DFT results

formula	space group	case	theory	remark	result	measured
PtS2	P-3m1	on the lattice of NiS2	BEEF-vdW	doubtful	calculated Eg^dir 0.710 eV	-
Mg1 N1 Sc3	#65	-	PBEsol	-	mean atomic volume 18.2 Å³ per atom	-
Ag1 Mg1 Pt4	#216	-	HSE06	-	mean atomic volume 17.1 Å³ per atom	-
HfSi2	P6222	-	HSE06	-	mean atomic volume 16.0 Å³ per atom	HfSi2 (Cmcm): volume = 16.23 Å³/atom (diffraction)
Hf2W7	P-3m1	-1% biaxial strain in the (0001) plane	PET-OMAD-S (machine-learned potential)	-	mean atomic volume 16.3 Å³ per atom	-
B1 Co1 Mg1 Pt2	#123	in the unit cell of MgCoNi₂B	vdW-DF	-	largest atomic spin magnetic moment 0.000 Bohr magnetons	-
As3 La1 Mg2 Zn1	#194	-	PET-OMAD-S+D3(BJ) (machine-learned potential)	without LO-TO splitting	ω_max(Γ) 345 cm^-1	-
Er1 O1 Sn1	#129	-	MACE-MPA-0 (machine-learned potential)	-	bulk elastic modulus 68 GPa	-
ReFeRhGe	F-43m	-	HISS	-	net magnetic moment μ 1.02 μB/atom	-
Hf4 S10 Zr1	#12	-	evGW0@r2SCAN	-	calculated Eg 2.03 eV	-
silver aluminum sulfide	#38	in the unit cell of AgAlSe₂	r2SCAN	-	average nearest-neighbor distance 2.310 Å; mean distance between the sulfur site and the 4 closest atoms 2.581 Å	-
Al4 Ir1 Ni2 Pt1	#107	+3% axial strain along [110] at fixed cross-section	PBEsol	-	D(E) averaged from about 0.2 eV below to about 0.2 eV above EF 0.469 states/eV per atom; elastic strain energy 7.719 meV/atom; stress along the uniaxial loading direction (positive for tension) 6.071 GPa	-
wurtzite aluminum phosphide	#186	-	LDA	without LO-TO splitting	ω_max(Γ) 438 cm^-1	-
In1 N5 Sc2 Y2	#12	-	HSE06	-	calculated Eg 1.98 eV	-
Hf1 Mn2 Zn3	#123	-	LDA	not the ground state	D(E) averaged from about 0.2 eV below to about 0.2 eV above EF 0.625 states/eV per atom; spin polarization around the Fermi energy -9.12 %; largest atomic spin magnetic moment 2.708 Bohr magnetons	-
Ir1 Pt1 Si2	#26	-	r2SCAN	-	mean atomic volume 14.6 Å³ per atom	-
Br2 P1	#2	-	rev-vdW-DF2	-	calculated Eg^dir 1.888 eV	-
S1 Se9 Ti1 V4	#156	-	rVV10	-	crystallographic density Dx 5.278 g/cm³; average nearest-neighbor distance 2.513 Å; unit cell dimension a 3.435 Å; c-axis length 30.61 Å; mean distance between the vanadium site and the 6 closest atoms 2.524 Å	-
Bi1 Cu2 Sc1 Se4	#121	-	PBE0	-	calculated Eg 2.18 eV	-
NiAg2Mn2O6	R3	-	B1WC	-	calculated Eg 2.58 eV	-
L12 Cu₃Al	-	-	MACE-MPA-0 (machine-learned potential)	-	E_form -0.18 eV atom⁻¹	Cu3Al (phase not stated): formation enthalpy = -16.8 kcal/mol (298 K)
Hf1 Pb1 S3	#167	-	PBEsol	-	ΔE relative to Pm3̄m -164.6 meV/atom	-
Bi1 Ti1 Zr1	#129	-	PBEsol	-	E_form -0.19 eV atom⁻¹	-
Au1 O2 Rh1	#194	-	PBEsol	-	lowest zone-center optical phonon frequency (negative if imaginary) 44.47 cm^-1	-
Sn3 Y1	#139	-	SCAN	doubtful: it includes the strain energy of another functional's geometry	E_form -0.47 eV atom⁻¹	Sn3 Y1 (Pm-3m): formation enthalpy = -209.2 kJ/mol (calorimetry)
Cu1 Ga1 O1 S1	#160	-	PBEsol	-	mean atomic volume 14.8 Å³ per atom	-
Sc2RhCoGa4	Amm2	-	r2SCAN	-	D(E) averaged from about 0.2 eV below to about 0.2 eV above EF 0.654 states/eV per atom	-
MnFe2Pt2Ni	P4/mmm	-	AM05	not the ground state	mean atomic volume 12.8 Å³ per atom	-
C3 La4 Se3 Y2	#12	-	HSE06	-	calculated Eg^dir 0.428 eV	-
Fe1 Ge3 Ir4 La2	#115	-	PET-OMat-S (machine-learned potential)	not the ground state	G_VRH 51.02 GPa; E_Hill 136.6 GPa; C11 199.7 GPa; C12 110.2 GPa; C13 109.7 GPa; C33 207.6 GPa	-
SiO2	Cc	-	Tersoff (force field)	-	mean atomic volume 15.8 Å³ per atom	volume = 14.65 Å³/atom (diffraction)
chlorothiazide (C₇H₆ClN₃O₄S₂)	#1	-	LDA	doubtful	hole effective mass (harmonic mean over directions) 6.444 m_0	-